First-principles data

InAlSb2 (space group R3m), (11-20) surface, 11.2 Å film; HSE06@PBE; calculated min. direct gap: 1.281 eV
HgK2O2 (space group I4/mmm), (100) face, 7.8 Å film; PBE+D3(BJ); calculated min. direct gap: 1.279 eV
ScAlN2 (space group P3m1); HSE06; calculated min. direct gap: 4.650 eV
orthorhombic SnSe (space group Pnma), atomically thin sheet, 2 layers; LDA; calculated min. direct gap: 0.907 eV; vs experimental value: bulk SnSe (orthorhombic layered Pmcn, Pnma): smallest direct gap = 1.05 eV (300 K, polarised white-light reflection/transmission)
SnMg2SiN4 (space group I-4); HSE06@PBE; calculated min. direct gap: 3.687 eV
KSbS2 (space group C2/c), (001) surface, 14.6 Å film; r2SCAN; calculated min. direct gap: 1.586 eV; vs experimental value: bulk KSbS2 (C2/c): band gap = 1.67 eV (polycrystal, 300 K, database entry flagged as not calculated)
Ge2SSe (space group P2_1/m), atomically thin sheet, 1 layer; LDA; calculated min. direct gap: 1.329 eV; vs experimental value: bulk Ge2SSe (alloy, Pnma): smallest direct gap = 1.38 eV (polarised absorption and photoreflectance)
rutile ZnF2 (space group P4_2/mnm), (110) face, 13.3 Å film; WC; calculated min. direct gap: 3.413 eV; vs experimental value: bulk ZnF2 (P42/mnm): band gap = 7.0 eV
MoW2S6 (space group Cm), sheet, 1 layer; HSE06@PBE; calculated min. direct gap: 2.215 eV
MgSn2O3 (space group Cmme), atomically thin sheet, 2 layers; LDA; calculated min. direct gap: 0.601 eV
PbSe, (110)-cut slab, about 9 Å thick, with Ge for the outermost Pb; HSE06@PBE; calculated min. direct gap: 1.133 eV
SnSi2Ge3 (space group Imm2), (010) surface, 6.1 Å film, hydrogen-capped; HSE06@PBE; calculated min. direct gap: 1.645 eV